DFT results

Compound & Symmetry & Case & Functional & Remark & Result & lab value \\
\hline
trigonal BiSbTe2 & P3m1 & neutral antimony monovacancy (site 3 of 3), 36-atom supercell & PBE+D3(BJ) & doubtful: the moment doesn't fit the electron count, so bands are partly filled on this k-mesh & total spin moment ms of the cell 1.221 Bohr magnetons; highest spin moment of any atom 0.087 Bohr magnetons & - \\
trigonal Al3As2Sb(11-20) surface & P3m1 & 6.2 Å thick film & PET-OMat-S+D3(BJ) (machine-learned potential) & - & surface energy per unit area 0.85 J m⁻² & - \\
orthorhombic Si3GeO8 & Cmmm & bismuth at the silicon position (site 2 of 2), site fraction 1/6 & PBE+D3 & doubtful: it includes the strain energy of another functional's geometry & substitution energy 8.30 eV & - \\
Sn8SSe5Te2 & Pm & - & rev-vdW-DF2 & - & D_calc 6.000 g/cm^3; ⟨dNN⟩ 2.788 Å; lattice constant a 8.997 Å; lattice parameter b 4.252 Å; lattice constant c 12.62 Å; β (conventional cell) 110.7 deg & - \\
trirutile-type magnesium tantalate & - & - & HSE06@PBE & - & calculated max. energy gap near EF 4.665 eV; calculated energy gap between occupied and unoccupied states 4.665 eV & band gap 4.28 eV (absorption edge in optical transmission) \\
orthorhombic Hf3Pb3N8 & Imm2 & carbon at the nitrogen position (site 4 of 4), site fraction 1/16 & GGA-PBE & doubtful & total spin moment ms of the cell 0.444 Bohr magnetons; highest spin moment of any atom 0.128 Bohr magnetons & - \\
tetragonal Fe4MnB2Si & I4/mcm & - & GGA-PBEsol & - & calculated band gap 0.00 eV & - \\
zinc-blende SiGe & - & neutral silicon monovacancy, 32-atom supercell & GGA-PBEsol & doubtful: the moment doesn't fit the electron count, so bands are partly filled on this k-mesh & total spin moment ms of the cell 0.664 Bohr magnetons; highest spin moment of any atom 0.026 Bohr magnetons & - \\